Simulation summary

Experiment gives Y2O2(O2) (P21/c) a volume of 17.16 Å³/atom (diffraction). According to r²SCAN, Y2O2(O2) in C2/m has a volume of 12.9 Å³/atom.
According to r²SCAN, HfZrCu2 in P1 has a magnetic moment of 0.00 μB/atom.
According to r²SCAN, HfZr2TiPt4 in P1 has a magnetic moment of 0.00 μB/atom.
At the r2SCAN with the coupling to phonons level, Al3B4 in R-3m (spin-orbit: if heavy) shows a Sommerfeld coefficient γ in r2SCAN, with any correction for spin-orbit coupling of 3.62 mJ/(mol K²).
According to HSE, Nd2Ti2O7 in P21 (remark: 4f levels left out) has a calculated band gap of 4.55 eV.
At the r2SCAN+rVV10 level, Se5S in C2 shows a calculated band gap of 1.25 eV.
At the r2SCAN+U level, double perovskite Ba2ZnMoO6 shows a volume of 13.3 Å³/atom.
According to r²SCAN, Ta3VB8 in P6/mmm (remark: the magnetic order is undecided) has a largest atomic moment of 0.26 μB, a magnetisation of 0.00 T, a size of the spin polarisation at Fermi level of 0.00 % and a lead of parallel spins over the best other order of -1 meV per magnetic atom.
At the r²SCAN level, Sr3AgHClF3 in Imm2 shows a volume of 20.2 Å³/atom.
According to GGA-PBEsol, KPtSi2P in I4mm has a bulk modulus of 90 GPa.
At the r2SCAN's bands fitted to HSE06's (with spin-orbit coupling) level, Sn3Ge in Pmn21 (temperature: 300, bands: hse06, doping: 20) shows a band gap of the bands used, in HSE06 with spin-orbit coupling, negative for an overlap of -0.07 eV.
According to r²SCAN, Cs7GaAs2 in Immm has a magnetic moment of 0.00 μB/atom.
According to r2SCAN+U, Bi2CrRhO6 in R3 has a magnetic moment of 0.30 μB/atom.
At the HSE level, SrLaGaSnO6 in Pc shows a volume of 12.5 Å³/atom.
According to r²SCAN, SrLa4Ti4O15 in P-3c1 has an electronic permittivity of 5.52, a lowest optical vibration at Γ of 46 cm⁻¹, a highest vibration at Γ, with the longitudinal shift of 784 cm⁻¹ and a mean frequency of the polar vibrations of 122 cm⁻¹.
At the r²SCAN level, Fe3Cu3Zn2 in P4/mmm shows a volume of 12.1 Å³/atom.
According to HSE, Ge3Si in P-4m2 has a calculated band gap of 0.91 eV.
According to r²SCAN, Mg3Al3N5 in R3m has a formation energy of -1.24 eV/atom.
According to r²SCAN, Sc7Ge2N10 in P-3m1 has a formation energy of -1.52 eV/atom.
According to r²SCAN, AgFe2Se3 in Pnma has a density of 5.38 g/cm³, an energy above competing phases of 11 meV/atom and a cohesive energy of 3.65 eV/atom.
At the GGA-PBEsol level, Nb4V3 in P6/mmm shows a bulk modulus of 184 GPa.
At the derived from AMSET without the carriers' screening of phonons (r2SCAN's bands fitted to HSE06's, with spin-orbit coupling), and from the phonons' Boltzmann equation (r2SCAN) level, CuHgZnGaTe4 in I-4 (temperature: 600, bands: hse06, carriers: holes, doping: 19) shows a peak figure of merit with holes at 600 K for the lattice scaled from 300 K of 0.57.
Experiment gives AlO(OH) (diaspore, Pnma) a density of 3.44 g/cm³ (printed as specific gravity). According to r²SCAN, AlO(OH) in R3m has a density of 3.16 g/cm³, an energy above competing phases of 22 meV/atom and a cohesive energy of 5.38 eV/atom.
At the r²SCAN level, YOBr in P4/nmm shows a density of 4.85 g/cm³, an energy above competing phases of -91 meV/atom and a cohesive energy of 6.00 eV/atom.